Simulation summary

1T-hafnium diselenide / PBE+D3(BJ) / length of lattice vector a 3.716 Å / c-axis length 6.075 Å / mass per unit volume 7.691 g cm⁻³ / average nearest-neighbour interatomic distance 2.669 Å [expt.: a = 3.75, c = 6.16 Å (X-ray diffraction), density = 7.46 g/cm³]
ordered Hf0.5Ti0.5VO4 (P2, #3) / DFT (PBE) / length of lattice vector a 5.429 Å / lattice constant b 5.442 Å / c-axis length 5.570 Å / mass per unit volume 5.270 g cm⁻³ / average nearest-neighbour interatomic distance 1.928 Å / interaxial angle β in the conventional cell 119.1 °
CrMo3S4Se4 (P3m1, #156), uniaxial strain ∥ [11-20]: +1.6% / rVV10 / length of lattice vector a 3.262 Å / c-axis length 25.32 Å / mass per unit volume 5.525 g cm⁻³ / average nearest-neighbour interatomic distance 2.461 Å / min. Mo–1NN distance 2.432 Å / longest Mo bond length in the first coordination shell 2.566 Å
CrVTaC (P-3m1, #164), under 3 GPa / DFT-LDA / length of lattice vector a 2.929 Å / c-axis length 12.51 Å / mass per unit volume 10.57 g cm⁻³ / average nearest-neighbour interatomic distance 2.184 Å / min. Ta–1NN distance 2.149 Å / longest Ta bond length in the first coordination shell 2.149 Å
Al9Co3Sc2 (Cmcm, #63) / DFT (PBE) / length of lattice vector a 12.56 Å / lattice constant b 7.329 Å / c-axis length 9.091 Å
AuCs3Te (P6_3/mmc, #194), under 4 GPa / DFT (PBEsol) / length of lattice vector a 8.077 Å / c-axis length 7.697 Å / mass per unit volume 5.524 g cm⁻³ / average nearest-neighbour interatomic distance 3.438 Å / min. Cs–1NN distance 3.285 Å / longest Cs bond length in the first coordination shell 3.285 Å
Fe7Co (Immm), +0.5% biaxial strain in the (001) plane / DFT (PBEsol) / length of lattice vector a 2.812 Å / lattice constant b 3.967 Å / c-axis length 15.78 Å / mass per unit volume 8.488 g cm⁻³ / average nearest-neighbour interatomic distance 2.417 Å / min. Fe–1NN distance 2.416 Å
ordered NiSi0.25Ge0.75 (Pm, #6) / DFT (PBEsol) / length of lattice vector a 5.279 Å / lattice constant b 3.406 Å / c-axis length 5.695 Å / mass per unit volume 7.796 g cm⁻³ / average nearest-neighbour interatomic distance 2.309 Å / interaxial angle β in the conventional cell 90.03 °
ReMoS4 (P-6m2, #187), under 1 GPa / PBE+D3(BJ) / length of lattice vector a 3.125 Å / c-axis length 11.81 Å / mass per unit volume 6.823 g cm⁻³ / average nearest-neighbour interatomic distance 2.395 Å
Pd2Si (P-62m) / DFT-LDA / length of lattice vector a 6.415 Å / c-axis length 3.424 Å / mass per unit volume 9.836 g cm⁻³ / average nearest-neighbour interatomic distance 2.434 Å / min. Si–1NN distance 2.386 Å / longest Si bond length in the first coordination shell 2.613 Å [expt.: a = 6.493 Å (Fe2P type), density = 9.59 g/cm³]
TiSnS4 (P-3m1) / PBE+D3(BJ) / length of lattice vector a 3.532 Å / c-axis length 11.38 Å / mass per unit volume 3.983 g cm⁻³ / average nearest-neighbour interatomic distance 2.498 Å
LaPd5 (P6/mmm), +1.5% biaxial strain in the (0001) plane / r2SCAN meta-GGA / length of lattice vector a 5.428 Å / c-axis length 4.413 Å / mass per unit volume 9.895 g cm⁻³ / average nearest-neighbour interatomic distance 2.778 Å / min. Pd–1NN distance 2.706 Å / longest Pd bond length in the first coordination shell 2.714 Å [expt.: unstrained LaPd5 (P6/mmm): a = 5.3, c = 4.431 Å (diffraction)]
SnCoLa2O6 (Fm-3m, #225), under 10 GPa / DFT (PBE) / length of lattice vector a 7.836 Å / mass per unit volume 7.612 g cm⁻³ / average nearest-neighbour interatomic distance 2.085 Å / min. Co–1NN distance 1.899 Å / longest Co bond length in the first coordination shell 1.899 Å / ΔV/V -7.915 %
Sb2V2P3Cl3 (Pmm2, #25) / DFT (PBEsol) / length of lattice vector a 3.393 Å / lattice constant b 9.031 Å / c-axis length 7.027 Å / mass per unit volume 4.200 g cm⁻³ / average nearest-neighbour interatomic distance 2.377 Å / min. Sb–1NN distance 2.640 Å
CrBaSb2 (I4/mmm, #139), uniaxial strain ∥ [001]: +1.6% / DFT (PBEsol) / length of lattice vector a 4.300 Å / c-axis length 25.03 Å / mass per unit volume 6.211 g cm⁻³ / average nearest-neighbour interatomic distance 2.986 Å / min. Sb–1NN distance 2.703 Å / longest Sb bond length in the first coordination shell 3.041 Å
Al2Ga3InN6 (P3m1, #156) / DFT (PBE) / length of lattice vector a 3.242 Å / c-axis length 15.90 Å / mass per unit volume 5.301 g cm⁻³ / average nearest-neighbour interatomic distance 1.953 Å